Computed values

cubic CsPbBr3 (Pm-3m), at 2 GPa / PBE / volume 39.8 Å³/atom; vs measured: CsPbBr3 (Pm-3m) at ambient pressure: volume 40.45 Å³/atom (diffraction)
CaSe<sub>2</sub> (I4/mmm), +1% uniaxial strain along [001] / PBE+D3(BJ) / volume 25.4 Å³/atom
InGa<sub>6</sub>AlN<sub>8</sub> (Pm) / PBEsol / volume 11.7 Å³/atom
Y<sub>3</sub>Sc<sub>3</sub>FeSb<sub>2</sub> (Amm2), +1% uniaxial strain along [010] / vdW-DF-C09 / volume 23.6 Å³/atom